First-principles data

r2SCAN+rVV10 predicts that TlF in Cmcm, #63 has an enthalpy of formation of -1.89 eV per atom. When TlF (α) is measured, the formation enthalpy is -1.69 eV/atom (298 K). LDA gives TiNbMoCu in Pmmm, #47 (1/1 SL) an electronic density of states near the Fermi level (within about 0.4 eV) of 0.883 states/eV per atom. HSE06 gives CsAuSe₂ in P4/mbm, #127 an atomic volume of 33.5 Å³ per atom. OFR2 predicts that ScPd in Pm3̄m, #221 (remark: doubtful: it includes the strain energy of another functional's geometry) has an enthalpy of formation of -0.89 eV per atom. Measurements on it find a formation enthalpy of -178.6 kJ/mol (powder, direct synthesis calorimetry). GGA-PBEsol gives ZrPdPtSiGe in C222, #21 (1/1 SL) an enthalpy of formation of -0.75 eV per atom. LDA gives CrMoAs₄ in P6̄m2, #187 (1/1 SL) a calculated bandgap energy of 0.00 eV. AM05 predicts that Fe₄Pt₆CoNi in P4/mmm, #123 (1/1 SL) (remark: doubtful: it includes the strain energy of another functional's geometry) has an enthalpy of formation of -0.15 eV per atom. MACE-MPA-0 (machine-learned potential) predicts that Pd₂Pb₂SeS in Pc, #7 (2/2 SL) (remark: doubtful: it relaxed to a cell whose proportions differ from the given one's by over 8%) has a Debye temperature (elastic) of 154.1 K. HSE06 predicts that Sc3TiNiPt in Pmma (2 + 2 superlattice) has an atomic volume of 18.0 Å³ per atom. vdW-DF2 gives AlGaTe₃ in Imm2, #44 (1/1 SL) a hole effective mass mh* harmonically averaged over directions of 0.331 m₀. RS-DDH predicts that Mg2PN3 in Cmc21 has a threshold energy for strong absorption (10 per micrometer) of 6.992 eV, a reflectance at 589 nm of 9.871 %, a refractive index at 589 nm of 1.916, a 589 nm extinction coefficient of 0.000, a refractive index at 193 nm of 2.327 and a 193 nm extinction coefficient of 0.002. MN15-L gives SrPt₂GeSi in P4/nmm, #129 a calculated bandgap energy of 0.00 eV. GGA-PBEsol gives TaNbCr₂C₂ in P3m1, #156 a calculated bandgap energy of 0.00 eV. SevenNet-0 (machine-learned potential) predicts that ZrTiGaC in Pm, #6 (2/2 SL) has an enthalpy of formation of -0.75 eV per atom. r²SCAN predicts that TiVB₂ in P2₁/c, #14 (2/2 SL) has an electronic density of states near the Fermi level (within about 0.4 eV) of 0.405 states/eV per atom. MACE-MPA-0 (machine-learned potential) predicts that MnCu₄ZnGa₂ in P4/mmm, #123 has a compression modulus of 107 GPa. AM05 gives MgCo2Zn3SnSi in P3m1 (1 + 1 superlattice) an electronic density of states near the Fermi level (within about 0.4 eV) of 0.412 states/eV per atom. PBEsol+D3(BJ) predicts that CuHg₂BSe₂S₂ in C2, #5 (1/1 SL) has an enthalpy of formation of -0.24 eV per atom. GGA-PBEsol gives GdGa₂ in P6/mmm, #191 a mass density of 7.965 g/cm^3, a mean nearest-neighbour distance of 2.665 angstrom, an a-axis length of 4.186 angstrom, a length of lattice vector c of 4.076 angstrom and a mean Ga–neighbor distance (3 nearest neighbors) of 2.417 angstrom. Experiment gives it a = 4.221, c = 4.141 Å (AlB2 type, X-ray diffraction). GGA-PBEsol predicts that Pb₃SnS₄ in Pmm2, #25 has an enthalpy of formation of -0.52 eV per atom. GGA-PBEsol gives CdNiSn₂N₄ in P222₁, #17 (2/2 SL) a calculated bandgap energy of 0.00 eV. r²SCAN gives Ti₄Sn₂CP in P6̄m2, #187 (2/2 SL) an electronic density of states near the Fermi level (within about 0.4 eV) of 0.568 states/eV per atom. r²SCAN gives Pu2Ir3Rh3B4 in P6/mmm (2 + 2 superlattice) a calculated bandgap energy of 0.00 eV. r²SCAN gives BaCuSi₂ in Cmcm, #63 an atomic volume of 21.4 Å³ per atom. PBEsol+DMFT gives CoPd₃ in P6₃/mmc, #194 a largest paramagnetic-state d-shell local moment at long times of 1.874 Bohr magnetons and a largest unscreened (instantaneous) d-shell local moment of 2.015 Bohr magnetons. SevenNet-l3i5 (machine-learned potential) predicts that MoWRhCo in Pmmm, #47 (2/2 SL) has an enthalpy of formation of -0.07 eV per atom. r²SCAN predicts that Cr₄AlGa in P4/nmm, #129 (2/2 SL) has an atomic volume of 12.3 Å³ per atom. GGA-PBEsol predicts that HfZrCS in P6̄m2, #187 has an electronic density of states near the Fermi level (within about 0.4 eV) of 0.212 states/eV per atom. GGA-PBEsol gives Cr₂Ru₂Fe₂InGa in P4̄m2, #115 (1/1 SL) a calculated bandgap energy of 0.00 eV. HSE06+D3 predicts that HfTiS₄ in P3̄m1, #164 (4/4 SL) has a calculated bandgap energy of 1.06 eV. vdW-DF3-opt1 gives BaLa2Fe in R3m an electronic density of states near the Fermi level (within about 0.4 eV) of 1.346 states/eV per atom. PET-MAD-S 1.6 (machine-learned potential) gives MgGeSb₂ in I4̄2d, #122 an atomic volume of 31.4 Å³ per atom.